formula & space group & case & measured & theory & remark & result \\
\hline
TaWMo2P4 & Cm & - & - & DFT (PBE) & - & electronic density of states near the Fermi level (within about 0.4 eV) 0.461 states/eV per atom \\
SnSiGe2 & R3m & neutral Ge vacancy (next to 1 Si and 3 Sn), 28-atom cell, from the pure elements & - & DFT (PBE) & - & formation energy E$_{f}$ 1.29 eV \\
PbGeS3 & P21/c & sheet, 2 layers & bulk PbGeS3 (monoclinic, P21/c): band gap = 2.57 eV & DFT (LDA) & - & theoretical E$_{g}$ (direct) 1.777 eV \\
A15 Nb$_{3}$Al & - & Zr$_{Nb}$, 1 of 24 replaced & - & DFT (PBEsol) & - & electronic density of states near the Fermi level (within about 0.4 eV) 1.259 states/eV per atom \\
monoclinic Ba$_{2}$BiTaO$_{6}$(010) & - & film 9.1 angstroms in thickness & - & DFT (PBE) & - & specific surface energy 0.79 J/m2 \\
orthorhombic ordered Si$_{0.5}$Ge$_{0.5}$(010) & Ama2 & slab thickness 11.1 Å, H-passivated & - & DFT (r2SCAN) & - & nucleus-to-nucleus film thickness excluding hydrogen atoms 9.645 Å; minimum interatomic distance excluding H atoms 2.345 Å \\
trigonal TaV$_{3}$Zr$_{4}$C$_{4}$N$_{4}$ & P3m1 & - & - & SevenNet-l3i5 (machine-learned potential) & - & elastic stiffness coefficient c$_{44}$ 59.32 GPa; highest zone-center phonon frequency of the computed cell 686.2 cm⁻¹; formation energy referenced to the P3m1 phases of TaZrCN and VZrCN 2.226 meV per atom \\
GeGa2Sb2Te7 & P3m1 & Ti substituting for Ga (site 1 of 2), 1 in 8 & - & rVV10 & - & unit-cell parameter a 4.266 Å; c lattice constant 23.51 Å; ⟨d⟩ from the doped site to its 6 NNs 2.840 Å; relative change in volume per atom 0.400 % \\
rutile TiO2 & P42/mnm & P substituting for O, 1 in 16 & - & DFT (r2SCAN) & - & total magnetic moment per cell 1 μB; maximum site-projected spin moment 0.399 μB \\
trigonal LiAg$_{2}$(0001) & P-3m1 & film 6.9 angstroms in thickness & - & PET-OMat-S (machine-learned potential) & - & specific surface energy 0.53 J/m2 \\
InGa3AlBP6 & P1 & - & - & GFN1-xTB (tight binding) & - & volume per atom 20.7 A^3/atom \\
alpha-Ga$_{2}$O$_{3}$(0001) & R-3c & film 6.7 angstroms in thickness & - & HSE06@PBE & - & valence band maximum below the vacuum level 8.54 eV \\
tetragonal Ti$_{4}$Nb$_{3}$Al$_{9}$ & P4/mmm & Al$_{Ti}^{×}$ (site 2 of 3), 32-atom simulation cell, with respect to the elemental phases & - & DFT (r2SCAN) & - & formation energy E$_{f}$ 0.09 eV \\
monoclinic Mo$_{3}$S$_{4}$Se$_{2}$ & Cm & - & - & PBE+D3(BJ) & - & average spacing between neighboring layers 6.115 Å \\
orthorhombic MgAu$_{2}$SiS$_{4}$ & Pmn2$_{1}$ & two-dimensional crystal, 1 ML & - & HSE06@PBE & doubtful: the step to a band edge, which was taken from another method's bands, may not hold here & theoretical VBM–CBM gap 2.75 eV \\
monoclinic HfTa$_{4}$C$_{5}$ & C2/m & V$_{Ta}^{×}$ (site 2 of 2), 30-atom simulation cell, with respect to the elemental phases & - & DFT (PBE) & doubtful: it includes the strain energy of another functional's geometry & formation energy E$_{f}$ 4.38 eV \\
tetragonal Ta$_{2}$AgAl$_{5}$ & P4/mmm & Cu$_{Ag}$, 1 of 4 replaced & - & DFT (PBE) & - & electronic density of states near the Fermi level (within about 0.4 eV) 0.524 states/eV per atom \\
rhombohedral Sb2SSeTe & R3m & - & - & MACE-MPA-0+D3(BJ) (machine-learned potential) & - & minimum optical phonon frequency ω$_{min}$ at the Γ point (imaginary modes negative) 61.11 cm⁻¹ \\
orthorhombic PbCaO$_{2}$ & Pmma & - & - & RPBE+D3 & doubtful: it includes the strain energy of another functional's geometry & E$_{form}$ -1.95 eV atom⁻¹ \\
GaAlInB5N8 & Pm & - & - & PET-OMAD-S (machine-learned potential) & - & modulus of rigidity (Hill average) 106.7 GPa; Hill Young's modulus E$_{H}$ 277.6 GPa; highest zone-center phonon frequency of the computed cell 1204 cm⁻¹; ν (Hill average) 0.300; isotropic aggregate V$_{P}$ 8.860 km s⁻¹; v$_{t}$ (polycrystal) 4.732 km s⁻¹ \\
SnPtSSe3 & P3m1 & neutral Cu interstitial, 24-atom cell, from the pure elements & - & SCAN & doubtful: it includes the strain energy of another functional's geometry & formation energy E$_{f}$ 1.00 eV \\
trigonal LaAl$_{2}$Ge$_{2}$ & P-3m1 & - & a = 4.297, c = 7.013 Å (diffraction) & DFT (PBE) & - & unit-cell parameter a 4.339 Å; c lattice constant 7.017 Å; mass per unit volume 4.907 g/cm^3; avg. NN distance r$_{NN}$ 2.697 Å; shortest interatomic distance 2.586 Å \\
CoNiAl$_{2}$ & - & (110) surface slab, approximately 10 Å thick, with Mn on the outermost Al sites & - & DFT (PBEsol) & - & magnetization M 0.89 μ_B/atom \\
monoclinic HgP$_{4}$(010) & P2$_{1}$/c & film 15.6 angstroms in thickness & - & DFT (LDA) & - & EA 4.69 eV \\
monoclinic ordered MoS$_{1.75}$Se$_{0.25}$ & Cm & - & - & r²SCAN+D3(BJ) & - & unit-cell parameter a 25.46 Å; lattice parameter b 3.185 Å; c lattice constant 5.514 Å; ∠(a, c) of the conventional cell 102.5 degrees \\
2H-WTe$_{2}$ & - & two-dimensional crystal, 1 ML & - & optB86b-vdW & - & cleavage energy 0.41 J/m2 \\
rock-salt TiN & Fm-3m & - & Poisson's ratio = 0.25, longitudinal speed of sound = 9.4 km/s (Brillouin scattering), transverse speed of sound = 5.72 km/s (Brillouin scattering), Debye temperature = 650 K & DFT (r2SCAN) & - & ν (Hill average) 0.218; isotropic aggregate V$_{P}$ 10.27 km s⁻¹; v$_{t}$ (polycrystal) 6.163 km s⁻¹; Debye temperature from elastic wave velocities 959.1 K \\
PbFI & - & Bi$_{Pb}$ in a sheet, in-plane biaxial strain ε = +1.5%, substitution fraction 1/8 & - & DFT (r2SCAN) & doubtful: it includes the strain energy of another functional's geometry & energy of substitution 1.83 eV \\
NaSrP & P-62m & - & - & DFT (PBEsol) & - & E$_{form}$ -0.82 eV atom⁻¹ \\
CdI2-type MgI$_{2}$ & P-3m1 & two-dimensional crystal, number of layers: 2 & - & HSE06@PBE & - & theoretical VBM–CBM gap 4.57 eV \\
monoclinic Bi$_{5}$SbTe$_{9}$ & Cm & two-dimensional crystal, 1 ML & - & PBE0@PBE & - & theoretical VBM–CBM gap 1.83 eV \\
rhombohedral Zn$_{2}$PBr & R3m & two-dimensional crystal, 1 ML & - & PBE+rVV10L & doubtful & valence band maximum below the vacuum level 4.10 eV \\